Simulation summary

According to r²SCAN, Gd2Mo4O15 (gadolinium molybdenum oxide) in P-1 has a rigidity modulus of 32.8 GPa, a Young's modulus of 83.8 GPa, a Poisson's ratio of 0.28, a volumetric mass density of 4.88 g/cc, a K of 61.8 GPa and a universal anisotropy of 0.21.
At the r²SCAN level, V2Pd3Pt in Pmm2 shows a rigidity modulus of 85.9 GPa, a Young's modulus of 224 GPa, a Poisson's ratio of 0.31, a volumetric mass density of 11.8 g/cc, a K of 191 GPa and a universal anisotropy of 1.0.
At the r²SCAN level, the Ta-Pd-Pt compound Ta2Pd4Pt in C2/m shows a rigidity modulus of 82.9 GPa, a Young's modulus of 223 GPa, a Poisson's ratio of 0.34, a volumetric mass density of 15.1 g/cc, a K of 235 GPa and a universal anisotropy of 0.93.
According to r²SCAN, the Nb-Rh-Al compound NbRhAl in P63/mmc has a rigidity modulus of 61.7 GPa, a Young's modulus of 168 GPa, a Poisson's ratio of 0.36, a volumetric mass density of 8.12 g/cc, a K of 196 GPa and a universal anisotropy of 1.1.
At the r²SCAN level, Ca4Ag3F12 in Im-3 shows a rigidity modulus of 21.2 GPa, a Young's modulus of 57.7 GPa, a Poisson's ratio of 0.36, a volumetric mass density of 3.85 g/cc, a K of 70.2 GPa and a universal anisotropy of 0.54.
According to r²SCAN, Ti3Ni4Bi2Sb2 in I-42m has a rigidity modulus of 61.7 GPa, a Young's modulus of 157 GPa, a Poisson's ratio of 0.28, a volumetric mass density of 8.29 g/cc, a K of 117 GPa and a universal anisotropy of 0.01.
At the r²SCAN level, the Y-Au-Ga compound Y2AuGa2 in C2/m shows a rigidity modulus of 51.1 GPa, a Young's modulus of 128 GPa, a Poisson's ratio of 0.25, a volumetric mass density of 7.79 g/cc, a K of 85.9 GPa and a universal anisotropy of 0.15.
According to r²SCAN, ordered YAu2Ga1.5Al0.5 in P-4m2 has a rigidity modulus of 31.4 GPa, a Young's modulus of 86.2 GPa, a Poisson's ratio of 0.37, a volumetric mass density of 10.2 g/cc, a K of 112 GPa and a universal anisotropy of 0.37.
According to r²SCAN, the Sc-Ag-Al compound ScAgAl2 in Pnma has a rigidity modulus of 59.9 GPa, a Young's modulus of 148 GPa, a Poisson's ratio of 0.24, a volumetric mass density of 4.79 g/cc, a K of 94.5 GPa and a universal anisotropy of 0.17.
At the r²SCAN level, TbRh3B in Pm-3m shows a rigidity modulus of 92.7 GPa, a Young's modulus of 240 GPa, a Poisson's ratio of 0.30, a volumetric mass density of 10.9 g/cc, a K of 195 GPa and a universal anisotropy of 0.32.
According to r²SCAN+U, Ni5(PO4)2(P2O7)2 in P21/c has a rigidity modulus of 39.9 GPa, a Young's modulus of 99.1 GPa, a Poisson's ratio of 0.24, a volumetric mass density of 3.40 g/cc, a K of 62.5 GPa and a universal anisotropy of 0.28.
At the r²SCAN level, the La-Pd-In compound La5PdIn2 in Pbam shows a rigidity modulus of 12.7 GPa, a Young's modulus of 34.0 GPa, a Poisson's ratio of 0.34, a volumetric mass density of 6.69 g/cc, a K of 24.8 GPa and a universal anisotropy of 7.3.
At the r²SCAN+rVV10 level, delta-cesium lead iodide shows a rigidity modulus of 7.8 GPa, a Young's modulus of 20.1 GPa, a Poisson's ratio of 0.29, a volumetric mass density of 5.39 g/cc, a K of 15.9 GPa and a universal anisotropy of 0.59. In the lab, it shows a bulk modulus of 14 GPa (powder, synchrotron XRD in a diamond anvil cell).
At the r²SCAN level, the Ca-Hf-Rh compound Ca3HfRh4 in P4/mmm shows a rigidity modulus of 41.0 GPa, a Young's modulus of 107 GPa, a Poisson's ratio of 0.31, a volumetric mass density of 7.79 g/cc, a K of 93.5 GPa and a universal anisotropy of 0.10.
At the r²SCAN level, BaZn3As3 (barium zinc arsenide) in Pm-3n shows a rigidity modulus of 8.2 GPa, a Young's modulus of 23.6 GPa, a Poisson's ratio of 0.43, a volumetric mass density of 5.56 g/cc, a K of 59.0 GPa and a universal anisotropy of 1.5.
At the r²SCAN level, HfNbC (hafnium niobium carbide) in Pmn21 shows a rigidity modulus of 109 GPa, a Young's modulus of 278 GPa, a Poisson's ratio of 0.28, a volumetric mass density of 10.3 g/cc, a K of 205 GPa and a universal anisotropy of 1.2.
At the r²SCAN level, EuV2O6 in C2/m shows a rigidity modulus of 30.0 GPa, a Young's modulus of 69.4 GPa, a Poisson's ratio of 0.15, a volumetric mass density of 4.39 g/cc, a K of 21.4 GPa and a universal anisotropy of 6.4.
At the r²SCAN level, the Hf-Cu-Al compound HfCu2Al5 in I4/mmm shows a rigidity modulus of 76.3 GPa, a Young's modulus of 190 GPa, a Poisson's ratio of 0.24, a volumetric mass density of 6.15 g/cc, a K of 123 GPa and a universal anisotropy of 0.48.
According to r²SCAN, Cu2MnTi3Se8 in R-3m has a rigidity modulus of 29.0 GPa, a Young's modulus of 77.1 GPa, a Poisson's ratio of 0.33, a volumetric mass density of 5.44 g/cc, a K of 75.6 GPa and a universal anisotropy of 0.35.
According to r²SCAN, ScMg4 in I4/mmm has a rigidity modulus of 21.4 GPa, a Young's modulus of 55.1 GPa, a Poisson's ratio of 0.29, a volumetric mass density of 2.06 g/cc, a K of 43.0 GPa and a universal anisotropy of 12.
According to r²SCAN, the La-Rh-Pd compound La3Rh7Pd2 in R-3m has a rigidity modulus of 46.9 GPa, a Young's modulus of 128 GPa, a Poisson's ratio of 0.36, a volumetric mass density of 10.2 g/cc, a K of 154 GPa and a universal anisotropy of 0.80.
According to r²SCAN+rVV10, ordered InTe0.5S2.5 in P1 has a rigidity modulus of 10.3 GPa, a Young's modulus of 26.8 GPa, a Poisson's ratio of 0.30, a volumetric mass density of 3.89 g/cc, a K of 18.7 GPa and a universal anisotropy of 2.7.
According to r²SCAN, Ca2ZrIr4Ge3 (calcium zirconium iridium germanide) in P-4m2 has a rigidity modulus of 54.3 GPa, a Young's modulus of 144 GPa, a Poisson's ratio of 0.33, a volumetric mass density of 10.3 g/cc, a K of 141 GPa and a universal anisotropy of 0.33.
At the r²SCAN+rVV10 level, MgHg4S5 in P3m1 shows a rigidity modulus of 14.3 GPa, a Young's modulus of 39.7 GPa, a Poisson's ratio of 0.39, a volumetric mass density of 6.56 g/cc, a K of 61.2 GPa and a universal anisotropy of 0.27.
At the r²SCAN+rVV10 level, BiIn2GaS6 (bismuth indium gallium sulfide) in P21/m shows a rigidity modulus of 24.5 GPa, a Young's modulus of 61.7 GPa, a Poisson's ratio of 0.26, a volumetric mass density of 4.99 g/cc, a K of 41.3 GPa and a universal anisotropy of 0.53.
According to r²SCAN, CaY4S7 (calcium yttrium sulfide) in Cm has a rigidity modulus of 35.6 GPa, a Young's modulus of 92.0 GPa, a Poisson's ratio of 0.29, a volumetric mass density of 3.70 g/cc, a K of 73.1 GPa and a universal anisotropy of 0.68.
At the r²SCAN level, the Pd-Pt-Cu compound Pd9PtCu2 in P4/mmm shows a rigidity modulus of 54.5 GPa, a Young's modulus of 149 GPa, a Poisson's ratio of 0.37, a volumetric mass density of 12.3 g/cc, a K of 185 GPa and a universal anisotropy of 1.4.
At the r²SCAN level, the Sr-Au-Zn compound Sr3Au2Zn4 in C2/m shows a rigidity modulus of 15.5 GPa, a Young's modulus of 41.7 GPa, a Poisson's ratio of 0.35, a volumetric mass density of 6.77 g/cc, a K of 42.4 GPa and a universal anisotropy of 0.37.
At the r²SCAN level, CaFeAuP in P4/nmm shows a rigidity modulus of 33.9 GPa, a Young's modulus of 88.7 GPa, a Poisson's ratio of 0.31, a volumetric mass density of 7.18 g/cc, a K of 73.9 GPa and a universal anisotropy of 1.7.
According to r²SCAN+rVV10, CH7CuN9 in C2/c has a rigidity modulus of 13.3 GPa, a Young's modulus of 34.7 GPa, a Poisson's ratio of 0.31, a volumetric mass density of 2.16 g/cc, a K of 23.9 GPa and a universal anisotropy of 3.7.
At the r²SCAN+rVV10 level, BaYAgTe2Se in C2/m shows a rigidity modulus of 23.6 GPa, a Young's modulus of 59.6 GPa, a Poisson's ratio of 0.26, a volumetric mass density of 6.06 g/cc, a K of 41.4 GPa and a universal anisotropy of 0.43.
According to r²SCAN+rVV10, Y3MgC3 (yttrium magnesium carbide) in Pmma has a rigidity modulus of 46.6 GPa, a Young's modulus of 115 GPa, a Poisson's ratio of 0.23, a volumetric mass density of 4.07 g/cc, a K of 71.7 GPa and a universal anisotropy of 0.14.